First-principles data

Cu6Ag6RuCo3 (space group Pm) by DFT (PBEsol) → average DOS within approximately ±0.4 eV of the Fermi level 0.699 states/eV per atom, spin polarization near the Fermi level -45.80 %, largest on-site spin moment 1.751 μ_B
Au (gold) (space group P6/mmm) by SOGGA → average volume per atom 18 Å³ per atom; vs observed: Au (Fm-3m): volume 16.88 Å³/atom (293 K, diffraction)
Mg2GaVO6 (space group R3), on the lattice of Mg2InVO6 by DFT (PBEsol) → lowest zone-centre optic mode frequency (negative when imaginary) 110.2 cm^-1, average ε∞ 5.073, static refractive index n(0) averaged over directions 2.252, birefringence Δn (ne − no) -0.259
ordered Mg0.5Cd0.5S (space group P-4m2) by DFT (r2SCAN) → elastic constant C13 54.07 GPa, elastic constant C33 72.52 GPa, elastic constant C44 28.49 GPa, polycrystalline Poisson's ratio ν (Hill average) 0.359, longitudinal acoustic velocity (polycrystalline average) 4.975 km s⁻¹, transverse elastic wave velocity in the polycrystal 2.333 km s⁻¹
AlAg3CuTi (space group Amm2) by SOGGA → average volume per atom 15 Å³ per atom
ZnAuAs (space group P-43m) by AM05 (remark: doubtful: it includes the strain energy of another functional's geometry) → energy difference ΔE with respect to the F-43m ordered configuration 67.26 meV/atom
NiCoRu (space group P3m1) by PBEsol+SOC → average DOS within approximately ±0.2 eV of the Fermi level 1.244 states/eV per atom, largest on-site spin moment 1.725 μ_B, magnitude of the largest atomic orbital magnetic moment 0.084 μ_B
FePd4Au (space group Pmmm), spins up-down-up-down by WC → magnetic moment per atom 0.0 μ_B/atom
Sc2MnCuSi4 (space group Amm2) by PET-OMat-S (machine-learned potential) → lowest zone-centre optic mode frequency (negative when imaginary) 99.87 cm^-1
C7H4NiO2S7 (space group C2/c) by DFT (r2SCAN) (remark: doubtful) → electron effective mass m* 5.56 m_0
ZnCd5S2Te4 (space group P3m1) by DFT (PBEsol) → average volume per atom 30 Å³ per atom
InCo7 (space group Fm-3m) by MACE-MPA-0 (machine-learned potential) → K0 181 GPa
brannerite-type ZnV2O6 (space group C2/m) by GW (G₀W₀@PBEsol) → computed electronic band gap 3.9 eV; vs observed: band gap 2.09 eV (powder, diffuse reflectance)
AuLaO3 (space group Ama2) by SevenNet-l3i5 (machine-learned potential) → average volume per atom 16 Å³ per atom; vs observed: AuLaO3 (Pbcm): volume 15.02 Å³/atom (diffraction)
Cu4HfSc5 (space group P4/mmm) by PET-OMat-S (machine-learned potential) → Hill shear modulus 37.45 GPa, Young's modulus (Voigt–Reuss–Hill average) 97.74 GPa, elastic constant C11 121.2 GPa, elastic constant C12 62.95 GPa, elastic constant C13 67.87 GPa, elastic constant C33 111.7 GPa
Co3Hf2Y (space group P4/mmm) by DFT (LDA) (remark: doubtful) → average DOS within approximately ±0.2 eV of the Fermi level 1.031 states/eV per atom, largest on-site spin moment 0.000 μ_B